Simulation summary

Within HSE06, MgZnC [P42/mmc] is found to have a calculated bandgap of 1.15 eV.
monoclinic Cl6Ge2Pb [C2/m, #12] (-2% uniaxial strain along [100]) was studied in rev-vdW-DF2, where its me* equals 0.51 m_e.
When CaCd2P2 (P-3m1) is measured, the band gap is 1.58 eV (powder, photoluminescence). Within HSE06@PBE, trigonal CaCd2P2 [P-3m1, #164] is found to have a calculated lowest direct bandgap of 1.665 eV.
Within HSE06, Hf2ZrGeO8 [C2/m] is found to have a me* of 0.61 m_e.